DFT results

## rocksalt LuBi
isotropic Eliashberg theory in PBEsol results
superconducting temperature by isotropic Eliashberg theory: 0.0 K

## Ga2 Lu1 (Imma, #74)
isotropic Eliashberg theory in PBEsol results
superconducting temperature by isotropic Eliashberg theory: 0.2 K

## H6 Ir1 Mg2 (Fm-3m, #225)
isotropic Eliashberg theory in r2SCAN results
superconducting temperature by isotropic Eliashberg theory: 126 K

## BaPdP (P213)
isotropic Eliashberg theory in PBEsol results
superconducting temperature by isotropic Eliashberg theory: 0.0 K

## Heusler LiRhGa<sub>2</sub>
isotropic Eliashberg theory in PBEsol results
superconducting temperature by isotropic Eliashberg theory: 3.5 K
experiment: superconducting temperature 2.4 K (by heat capacity and magnetic susceptibility, on a polycrystal)

## half-Heusler MgCuSb (F-43m)
isotropic Eliashberg theory in PBEsol results
superconducting temperature by isotropic Eliashberg theory: 0.0 K

## Ge2 La1 Rh1 (Cmcm, #63)
isotropic Eliashberg theory in PBEsol results
superconducting temperature by isotropic Eliashberg theory: 1.5 K

## HfTi2N3 (Immm)
isotropic Eliashberg theory in PBEsol results
superconducting temperature by isotropic Eliashberg theory: 7.8 K